compound; space group; case; measured; method; remark; highest Γ-point phonon frequency [cm^-1]
GaS; #58; [100] axis strained uniaxially by -1%; unstrained GaS (layered hexagonal, P63/mmc): highest zone-centre phonon = 359 cm⁻¹ (Raman spectroscopy); r²SCAN; without LO-TO splitting; 400
Ru₂YGeSi; #107; (001) biaxial strain, ε = +2%; -; PET-OMat-S (machine-learned potential); without LO-TO splitting; 372